Calculated properties

[r²SCAN] Rh4GeB (Pnma): calculated density = 10.85 g cm⁻³, decomposition energy ΔEd (compound minus competing phases) = 79 meV atom⁻¹, cohesive energy = 5.62 eV/atom, density of states at the Fermi level = 0.90 per eV per atom
[r2SCAN, without spin-orbit coupling, over all directions] hafnium orthosilicate (No. 141): CBM effective mass = 2.43 mₑ
[GGA-PBEsol] NaHf2N3 (No. 164): bulk modulus = 143 GPa
[r2SCAN+rVV10] Ag2SiS3 (No. 9): total magnetic moment per atom = 0.00 μB per atom
[r2SCAN+rVV10] Ba2ZnSi3 (No. 191): calculated density = 4.60 g cm⁻³, decomposition energy ΔEd (compound minus competing phases) = -21 meV atom⁻¹, cohesive energy = 3.95 eV/atom, density of states at the Fermi level = 0.50 per eV per atom
[a fit to the RPA's screening (on r2SCAN's bands)] Cd2As2Te (No. 17): range-separation parameter of the model dielectric function = 1.13 Å⁻¹
[r²SCAN] KNa11BiNb3O16 (Cm): formation energy per atom = -2.18 eV/atom
[r²SCAN] W2NiRu(212) slab (No. 123), spin polarization neglected: specific surface energy = 3.18 J m⁻²
[r²SCAN] Au3AsS3 (No. 161): bulk modulus = 35 GPa
[HSE] Cu2CdGeTe2S2 (No. 5): theoretical band gap = 1.04 eV
[r²SCAN] NbV2O6(110) slab (No. 4): specific surface energy = 0.91 J m⁻²
[r²SCAN] zirconium sesquioxide(111) slab (No. 115): work function Φ = 1.60 eV
[the study of doping limits (r2SCAN, against HSE06's band edges)] Mg2AlGe2P5 (No. 82): CBM energy minus n-type Fermi-level pinning energy = 0.78 eV, p-type pinning energy relative to the VBM = 0.92 eV, lower of the n-type and p-type doping limits = 0.78 eV
[r2SCAN+rVV10] TiGe2F8 (No. 14): formation energy per atom = -2.87 eV/atom
[r2SCAN+U+rVV10] triclinic iron(III) vanadate: calculated density = 3.68 g cm⁻³, decomposition energy ΔEd (compound minus competing phases) = 6 meV atom⁻¹; vs experiment: density 3.68 g/cm³
[r²SCAN] Pt2Zn (No. 164): calculated density = 17.19 g cm⁻³, decomposition energy ΔEd (compound minus competing phases) = 51 meV atom⁻¹, cohesive energy = 4.68 eV/atom, density of states at the Fermi level = 0.42 per eV per atom
[r²SCAN] BiScO4 (Cmmm): total magnetic moment per atom = 0.00 μB per atom
[r²SCAN] Hf3SnO8 (No. 15): calculated density = 8.92 g cm⁻³, cohesive energy = 7.06 eV/atom
[r²SCAN] C11b Hf2Cu: calculated density = 12.56 g cm⁻³, cohesive energy = 5.69 eV/atom, density of states at the Fermi level = 0.473 per eV per atom
[r²SCAN] HfSn2O4 (P42/mbc): formation energy per atom = -2.35 eV/atom
[r²SCAN] Cs2TiW3O12 (R3m): formation energy per atom = -2.56 eV/atom
[r²SCAN] NaGe2N3 (Cmc21): calculated density = 4.78 g cm⁻³, decomposition energy ΔEd (compound minus competing phases) = -124 meV atom⁻¹, cohesive energy = 4.21 eV/atom
[r²SCAN] Ca3Sn2O7(110) slab (No. 36): specific surface energy = 1.27 J m⁻²
[r2SCAN+U] lead nickelate (No. 161): bulk modulus = 151 GPa
[HSE] YZnAsO (No. 186): theoretical direct band gap = 1.96 eV, theoretical band gap including spin-orbit coupling = 1.86 eV; vs experiment: YZnAsO (P4/nmm): band gap 1.9 eV (optical)
[r²SCAN] Cu3S2 (No. 166): calculated density = 5.43 g cm⁻³, decomposition energy ΔEd (compound minus competing phases) = 26 meV atom⁻¹, cohesive energy = 3.76 eV/atom, density of states at the Fermi level = 0.53 per eV per atom
[r²SCAN] MgAl2SiN4 (No. 31): shear modulus of elasticity = 123 GPa, tensile modulus = 306 GPa
[the Hubbard-I limit (on PBEsol, with multiplets scaled to measurement)] Sm3Ru4Ge13 (Pm-3n): valence of the f ion in the Hubbard-I limit = 3, energy to transfer an electron from the valence band to the f shell (Hubbard-I) = 1.3 eV
[r²SCAN] NaZnAl13Te20 (No. 1), neutral vacant Al site (Va_Al), Al-rich limit: defect formation enthalpy ΔHf = 1.50 eV
[r²SCAN] Er3RhB4 (P-6m2), element: Rh: surface energy for the energetically favored orientation and termination = 1.57 J m⁻², work function of the most stable termination of the lowest-energy surface = 3.82 eV, proportion of rhodium on the lowest-energy crystal face as viewed from above = 0.00 %
[r²SCAN] Pb5Hf4ZrO15 (No. 148), neutral vacant O site (Va_O), O-rich limit: defect formation enthalpy ΔHf = 5.53 eV
[r²SCAN] Ni2Cu3Al3 (Pn-3m): shear modulus of elasticity = 60 GPa, tensile modulus = 159 GPa